r²SCAN predicts that Sc3GaP4 (Pm, no. 6) has an E_f of -1.08 eV per atom. r²SCAN gives GaN (P63/mmc, no. 194) an atomic volume of 9.6 Å³ per atom. In the lab, GaN (P63mc) shows a volume of 11.52 Å³/atom (diffraction). optB88-vdW predicts that ZrMo2Te6 (P-31m) has an electronic DOS in a window of about ±0.2 eV centered on the Fermi energy of 0.608 states/eV per atom. r²SCAN predicts that Hf2Ti2O (P4/mmm, no. 123) (with the lattice vectors of Hf2Zr2O) (remark: without LO-TO splitting) has a highest-frequency Γ mode without LO–TO splitting of 407 cm^-1. PBEsol predicts that K3GeSe3 (C2/m, no. 12) has a computed smallest direct gap of 1.919 eV. r²SCAN predicts that TaNb2Co2Mo (Cmmm, no. 65) (with the lattice vectors of TaNb2W2Mo) (remark: without LO-TO splitting) has a highest-frequency Γ mode without LO–TO splitting of 205 cm^-1. PET-OMat-S (machine-learned potential) gives BeZnGe2Sb3P (P1, no. 1) a bulk modulus K of 54 GPa. LDA predicts that t-ZrO2 has a computed smallest direct gap of 4.098 eV. Experiment gives ZrO2 (tetragonal, P42/nmc) a smallest direct gap of 5.87 eV (film, nanostructure, 5 nm layers in Al2O3 nanolaminate, Al2O3 absorption subtracted, optical transmission and reflection). PBEsol gives In3Al2P4Sb (Imm2) a bulk modulus K of 67 GPa. PBEsol gives TiSiO4 (F-43m, no. 216) (+3% equibiaxial strain in (001)) an E(ε) − E(0) of 9.511 meV atom⁻¹ and an average in-plane normal stress (+ tensile, − compressive) of 2.545 GPa. r²SCAN predicts that PdCu (P4/mmm, no. 123) (with the lattice vectors of AuCu) has an electronic DOS in a window of about ±0.2 eV centered on the Fermi energy of 0.547 states/eV per atom and an average Fermi velocity of 5.541 10⁵ m/s. HISS predicts that Ga4Al2SbAs5 (C2, no. 5) (remark: doubtful: the cell and its end members may not have kept one structure) has a ΔH_mix relative to Ga2AlSb3 (F222) and Ga2AlAs3 (F222) of 14.38 meV atom⁻¹. HSE06 predicts that C (Fd-3m, no. 227) (+2.4% strain along [111], no Poisson relaxation) has a computed smallest direct gap of 6.385 eV. Experimentally, unstrained C (diamond, Fd-3m) has a smallest direct gap of 7.3 eV (298 K). PBEsol predicts that Sc4N2SbTe (P-6m2) (remark: doubtful) has a phonon resistivity ρph parallel to c at T = 300 K of 102.1 μΩ·cm. optB88-vdW predicts that LaPd4Cu (Cmmm) has an electronic DOS in a window of about ±0.2 eV centered on the Fermi energy of 0.436 states/eV per atom. MS-B86bl predicts that Mn2FeIn (F-43m, no. 216) (remark: not the ground state) has a net magnetization of 2.53 μ_B/atom.